When ordered Cd0.25Zn0.75Se0.25S0.5Te0.25 (Cm, #8) is calculated with r2SCAN+rVV10 (remark: doubtful: it includes the strain energy of another functional's geometry), the ΔH_f is -0.72 eV/atom.
We ran r2SCAN on CTi2 (P-31m, #162) and found that its ΔH_f is -0.71 eV/atom.
We ran PBEsol+D3(BJ) on gray tin (Sn) and found that its electronic density of states near the Fermi level (within about 0.4 eV) is 0.093 states/eV per atom.
We ran PBEsol+DMFT on NiRu3Co4 (C222) and found that its maximum dynamically screened moment of a d shell in the paramagnetic state is 0.686 μB, its max. instantaneous d moment is 1.619 μB and its mass enhancement m*/m is 1.803.
When AgAl2Cu (I-4m2, #119) is calculated with PBEsol, the bulk modulus B is 112 GPa.
When CHfNTi (Pmma, #51) is calculated with PBEsol (remark: without LO-TO splitting), the ω_max(Γ) is 734 cm^-1.
We ran PET-MAD-S 1.6 (machine-learned potential) on Cl4Fr2INbSe (I4mm, #107) and found that its elastic constant C44 is 11.01 GPa, its highest zone-center phonon frequency of the computed cell is 338.1 cm^-1, its energy of mixing ΔE_mix (reference states: Fr2NbSeCl5 and Fr2NbSeI5, both in space group I4mm) is -2.581 meV atom⁻¹, its VRH Poisson's ratio is 0.280, its aggregate compressional wave velocity V_P is 2.284 km s⁻¹ and its transverse sound velocity v_t of the polycrystalline aggregate is 1.264 km s⁻¹.
When LaCuGa (Imm2) (on the lattice of LaPdGa) is calculated with r2SCAN+SOC, the electronic density of states near the Fermi level (within about 0.4 eV) is 0.538 states/eV per atom.
When Ba2O2Te (C2/m, #12) is calculated with HISS, the transverse sound velocity v_t of the polycrystalline aggregate is 1.812 km s⁻¹ and the θ_D from the mean sound velocity is 204.1 K.
When Mg3NSb (Pm-3m, #221) is calculated with r2SCAN, the lattice parameter a is 4.339 angstrom, the volumetric mass density is 4.241 g/cc, the ⟨d_NN⟩ is 2.349 angstrom and the mean separation ⟨d⟩ between magnesium and its 2 closest neighbors is 2.170 angstrom.
When MnO6Ta2 (C2/m, #12) is calculated with PBEsol, the mean atomic volume is 12.5 Å³ per atom. Experimentally, MnO6Ta2 (Pbcn) has a volume of 11.71 Å³/atom (diffraction).
We ran r2SCAN on CdSe (Fm-3m) (+1.2% biaxial strain in the (110) plane) and found that its mean atomic volume is 23.3 Å³ per atom. When unstrained CdSe (P63mc) is measured, the volume is 28.05 Å³/atom (diffraction).
When ordered CaS0.5Se0.5 (R-3m, #166) (under biaxial strain of +0.75% in the (0001) plane) is calculated with PBEsol, the directionally averaged long-wavelength refractive index is 2.350 and the refractive index difference n_e − n_o is -0.009.
We ran PBEsol on KNbO6Sc2 (C2/m, #12) and found that its mean atomic volume is 12.4 Å³ per atom.
We ran HISS+SOC on η-AuSn4 (Ccce) (-1.6% biaxial strain in the (010) plane) and found that its computed band gap is 0.00 eV.
When AuSn2 (Pnnm) (+4.5% biaxial strain in the (010) plane) is calculated with r2SCAN (remark: doubtful), the total energy per atom referenced to zero strain is 9.241 meV atom⁻¹.